{"formula": "Mo1 Te1 Ti1", "sg": "P4/nmm", "xc": "r²SCAN+D4", "volume [Å³/atom]": 20}
{"formula": "LuYRh2", "sg": "Fm-3m", "xc": "GGA-PBE", "volume [Å³/atom]": 20}
{"formula": "Li4 N1 Na5 S3", "sg": "P-43m", "xc": "r²SCAN", "volume [Å³/atom]": 17}
{"formula": "Bi2 Cl1 In1 S4", "sg": "C2/m", "xc": "optB86b-vdW", "volume [Å³/atom]": 23}
{"formula": "Ge2 La1 Tc4", "sg": "Cmmm", "xc": "r²SCAN", "volume [Å³/atom]": 18}
{"formula": "N4 Th3", "sg": "R-3m", "xc": "HSE06", "volume [Å³/atom]": 17, "expt.": "volume = 16.96 Å³/atom (diffraction)"}
{"formula": "Ag1 As1 K2", "sg": "Cmcm", "xc": "vdW-DF3-opt2", "volume [Å³/atom]": 29, "expt.": "Ag1 As1 K2 (C2221): volume = 29.86 Å³/atom (diffraction)"}
{"formula": "Be1 Ca1 Si1", "sg": "P-6m2", "xc": "r²SCAN", "volume [Å³/atom]": 19}